Calculations on ZrNiCuAl (space group P-3m1, trigonal) with EAM (force field) yield a Debye temperature Θ_D from the average sound velocity of 263.4 K.
With PBEsol, we obtain for Zn6S3Se2Te (space group P-4m2, tetragonal) (remark: doubtful) an ε_s of 10.
With PBEsol, we obtain for ordered Hf0.5Ti1.5Al (space group P-3m1, trigonal) a frequency of the lowest Γ-point optical mode (negative values denote imaginary frequencies) of 132.4 cm⁻¹.
With SevenNet-0+D3(BJ) (machine-learned potential), we obtain for InAl6N7 (space group R3m) (+0.5% uniaxial strain along [0001]) a strain-induced change in total energy of 0.312 meV/atom and a tension-positive uniaxial stress of 1.791 GPa.
Calculations on Li2HgSnSeTe3 (space group Cm) with HSE06 yield an a-axis length of 8.788 Å, a b of 8.955 Å, a unit-cell edge length c of 7.658 Å, a volumetric mass density of 5.317 g/cc, a mean nearest-neighbor separation of 2.641 Å and a β (conventional cell) of 124.5 deg.
Calculations on ordered Sn1.5Ge0.5O3 (space group R3, rhombohedral) with r2SCAN+rVV10 yield an average volume per atom of 16 Å^3/atom.
With SOGGA, we obtain for ZnMoPt6 (space group P4/mmm, tetragonal) a formation energy of -0.3 eV per atom.
Calculations on VPt (space group P4/mmm, tetragonal) (biaxially strained by +1% in the (001) plane) with WC yield a frequency of the lowest Γ-point optical mode (negative values denote imaginary frequencies) of 162.5 cm⁻¹.
With LDA, we obtain for GeSeSO8 (space group Cm) an effective mass of electrons of 0.72 m₀.
With PBEsol, we obtain for AgInSeS (space group Pm, monoclinic) a formation energy of -0.3 eV per atom.
Calculations on antifluorite Li2S (space group Fm-3m) with LDA (remark: without LO-TO splitting) yield a highest optical phonon frequency at Γ of 400 cm⁻¹. Experimentally, it has a highest zone-centre phonon of 373 cm⁻¹ (powder, Raman spectroscopy).
Calculations on LaPt2Zn2 (space group Fmmm, orthorhombic) with r2SCAN+D3(BJ) yield an average volume per atom of 19 Å^3/atom.